First-principles data

hexagonal Hf2 N6 Nb1 Ti3 [P6̄m2, No. 187] by r2SCAN -> atomic volume 10.4 Å^3/atom
tetragonal Au2 Os3 Ru1 Sc6 [I4mm, No. 107] by PET-OMAD-S (machine-learned potential) -> atomic volume 16.8 Å^3/atom
hexagonal N1 Ni3 [P6₃22, No. 182] by r2SCAN -> atomic volume 9.6 Å^3/atom
orthorhombic O2 Sn1 [Pbca, No. 61], (001)-plane biaxial strain: +1% by PBEsol -> atomic volume 11.2 Å^3/atom [measured: unstrained O2 Sn1 (P42/mnm): volume = 11.91 Å³/atom (diffraction)]
Ti₂InC MAX phase, uniaxial strain ∥ [0001]: -0.75% by LDA -> atomic volume 14.2 Å^3/atom
hexagonal Li1 O2 V1 [P6₃/mmc, No. 194] by PBEsol -> atomic volume 8.0 Å^3/atom
monoclinic Al3 Mo1 W2 [P2/m, No. 10] by PBEsol -> atomic volume 15.3 Å^3/atom
hexagonal Cu1 P1 Sr1 [P6̄m2, No. 187] by PET-OMAD-S (machine-learned potential) -> atomic volume 20.2 Å^3/atom
cubic Ca6 Se8 Zr1 [Fm3̄m, No. 225], (001)-plane biaxial strain: -2.25% by r2SCAN -> atomic volume 26.3 Å^3/atom
trigonal Br6 Cd1 Cs1 Ga1 [P312, No. 149] by HSE06 -> atomic volume 38.2 Å^3/atom
Nb2AlN [R-3m] by SevenNet-0 (machine-learned potential) (remark: doubtful: it relaxed to a cell whose proportions differ from the given one's by over 8%) -> atomic volume 14.5 Å^3/atom
trigonal Mg4 S1 Se1 Te2 [P3m1, No. 156] by HSE12 -> atomic volume 28.6 Å^3/atom
CdTe [P63/mmc] by LDA+SOC -> atomic volume 26.7 Å^3/atom [measured: CdTe (F-43m): volume = 34.01 Å³/atom (diffraction)]
monoclinic ordered SnS₀.₇₅Se₀.₂₅ [C2/m, No. 12] by AM05 -> atomic volume 24.4 Å^3/atom
Mg3CdS3Se [Cm] by AM05 -> atomic volume 24.2 Å^3/atom
orthorhombic In2 Ni6 Sc3 Zn1 [Immm, No. 71] by r2SCAN -> atomic volume 14.5 Å^3/atom
Sc3Rh3Ge2Si [P-62m] by MACE-MPA-0 (machine-learned potential) -> atomic volume 16.3 Å^3/atom
orthorhombic SnS [Pnma, No. 62], uniaxial strain ∥ [010]: -1.5% by LDA (remark: doubtful: it relaxed to a cell whose proportions differ from the given one's by over 8%) -> atomic volume 22.9 Å^3/atom [measured: unstrained SnS (Pnma): volume = 24.54 Å³/atom (diffraction)]
rhombohedral Cd6 Se7 Zn1 [R3m, No. 160] by LDA -> atomic volume 26.7 Å^3/atom
monoclinic Al1 Ga1 N4 Sc2 [P2/m, No. 10] by r2SCAN -> atomic volume 10.1 Å^3/atom
tetragonal Ga1 Hf1 Ti2 [P4/mmm, No. 123] by PBEsol -> atomic volume 16.9 Å^3/atom
cubic Au1 Ir1 V6 [Pm3̄, No. 200] by LDA -> atomic volume 13.3 Å^3/atom
MgSiPAs [I212121] by LDA -> atomic volume 21.6 Å^3/atom
monoclinic Br2 S1 Sr2 [C2/m, No. 12] by HSE06+D3 -> atomic volume 33.2 Å^3/atom